At the r2SCAN+rVV10 level, a two-dimensional crystal of BiLaOS<sub>2</sub> (+3% in-plane biaxial strain) shows an ionization potential of 5.6 eV. At the CHGNet 0.3.0 (machine-learned potential) level, GeO<sub>4</sub>Si (#109) (under biaxial strain of +1% in the (001) plane) shows a volume of 9 A^3/atom. According to DFT-PBE, HfGeSi4N8 (Pm) has an E<sub>f</sub> of -0.9 eV per atom. At the PET-MAD-S 1.6 (machine-learned potential) level, δ-NNb shows a Hill-averaged shear modulus G<sub>H</sub> of 74.43 GPa, a Hill Young's modulus E<sub>H</sub> of 203.2 GPa, a c<sub>11</sub> of 560.5 GPa, a c<sub>12</sub> of 96.44 GPa, a c<sub>44</sub> of 26.06 GPa and a Poisson's ratio (Voigt–Reuss–Hill average) of 0.365. Experimentally, NNb (Fm-3m) has a shear modulus of 165 GPa (Voigt average of elastic constants measured by neutron scattering), a Young's modulus of 360 GPa (cubic, 298 K), a C11 of 608 GPa (295 K, neutron scattering), a C12 of 134 GPa (295 K, neutron scattering), a C44 of 117 GPa (295 K, neutron scattering) and a Poisson's ratio of 0.26 (sound velocity).